Calculated properties

Calculations on Zr3HfY4O14 (space group R-3m, #166) with SevenNet-l3i5 (machine-learned potential) yield an incompressibility of 166 GPa. Calculations on TaAlMgSrO6 (space group F-43m, #216) with RPBE (remark: doubtful: it includes the strain energy of another functional's geometry) yield an alloy formation enthalpy from the Fm-3m parent compounds Sr2AlTaO6 and Mg2AlTaO6 of 10.19 meV per atom. With PET-OMat-S (machine-learned potential), we obtain for a (110)-oriented surface of Ru2TaTi (space group Fm-3m, #225) (4.4 Å thick layer) a γ_surf of 2.14 J m⁻². With HSE06@PBE, we obtain for Zr3HfBa4S12 (space group P-1, #2) a calculated band gap of 2.10 eV. Calculations on a sheet of tin(II) selenide (SnSe) with DFT-r2SCAN yield an E_vac − E_CBM of 3.25 eV. Calculations on a (11-20)-oriented surface of AlInPAs (space group R3m, #160) (10.3 Å thick layer) with PBE+D3(BJ) yield an E_vac − E_CBM of 4.25 eV. Calculations on V_N[0] (site 5 of 6) in Sn2Ge3SiN8 (space group Cm, #8) (relative to the pure elements, supercell of 28 atoms) with TPSS (remark: doubtful: it includes the strain energy of another functional's geometry) yield a ΔEf of 1.73 eV. Calculations on a sheet of SnGeBi4Te8 (space group C2/m, #12) (1-layer-thick film) with HSE06@PBE yield an E_vac − E_CBM of 4.08 eV. Calculations on a (100)-oriented surface of O'3-sodium nickelate (space group C2/m, #12) (7.5 Å thick layer) with optB88-vdW (remark: doubtful: it includes the strain energy of another functional's geometry) yield a γ_surf of 1.21 J m⁻². With DFT-PBEsol, we obtain for a (010)-oriented surface of Nb2Ta2HfC5 (space group Imm2, #44) (9.0 Å thick layer) an E_vac − EF of 3.56 eV. Calculations on LiPSe2 (space group Cc, #9) with DFT-r2SCAN yield an E_form of -0.60 eV atom⁻¹. Calculations on a (010)-oriented surface of WSiGe (space group Cmmm, #65) (8.0 Å thick layer) with RPBE (remark: doubtful: it includes the strain energy of another functional's geometry) yield a γ_surf of 1.48 J m⁻². With r2SCAN+D3(BJ), we obtain for Ga3Te2S (space group C2/m, #12) an atomic volume of 28.2 Å³/atom. Calculations on a (110)-oriented surface of rock salt barium selenide (space group Fm-3m, #225) (9.4 Å thick layer) with DFT-PBE yield a calculated band gap of 1.96 eV. When bulk BaSe (Fm-3m) is measured, the band gap is 3.6 eV. Calculations on V_Li[0] in SrBa3Li2Na2H12 (space group P-4m2, #115) (relative to the pure elements, supercell of 40 atoms) with SevenNet-0 (machine-learned potential) yield a ΔEf of 1.97 eV. With DFT-r2SCAN, we obtain for a (110)-oriented surface of InCr2 (space group I4/mmm, #139) (10.6 Å thick layer) a DOS near EF (about ±0.2 eV) of 0.860 states/eV per atom.